Computed values

1. NiSrSi2, (11-20)-cut slab, with a thickness of about 10 Å, orientation given in the ordered crystal's own axes: HSEsol computed band gap 0.00 eV
2. In3Mg4 in P63/m, point defect Cu(Mg) (next to 9 In and 3 Mg), 1 out of 16: HSE06 density of states within about 0.4 eV of the Fermi level 0.350 states/eV per atom
3. (010)-oriented Al5Rh6Mn surface in Cmmm, t_film = 12.6 Å: r²SCAN surface energy 2.19 J/m2
4. 6R-TaS2 in R3m, Ca substituting for Ta (site 2 of 2), 1 in 8: OFR2 (remark: doubtful: it includes the strain energy of another functional's geometry) substitution energy 1.29 eV
5. Ga2PdY in Cmcm, point defect Ge(Ga), 1 out of 16: HSE06 density of states within about 0.4 eV of the Fermi level 0.307 states/eV per atom
6. Au3Sr2 in Cmcm: SG4 computed band gap 0.00 eV
7. Hf2Ti2Mn3Ir in Pmmm: SevenNet-0 (machine-learned potential) bulk modulus 187 GPa
8. CuPt3Sc3Ge2 in P31m: r²SCAN density of states within about 0.4 eV of the Fermi level 0.482 states/eV per atom
9. ilmenite-type ZnSnO3 in R-3, Cd substituting for Sn, 7.14% Cd: r2SCANh computed widest gap near the Fermi level 1.804 eV, computed gap between filled and empty levels 1.312 eV, net spin moment of the cell 2 μB, largest spin moment on one atom 0.251 μB [experiment: undoped ZnSnO3 (R-3): band gap 3.7 eV (powder, optical absorption)]
10. Ba2SrSn2Sb4 in C2/m, (010) surface, 8.0 Å film: r2SCAN+rVV10 work function 3.42 eV
11. Fe2CaC2 in Fddd: PET-OMat-S (machine-learned potential) formation energy -0.17 eV/atom
12. Y2Pd6B in R-3m: GGA-PBEsol volume 15.8 Å³/atom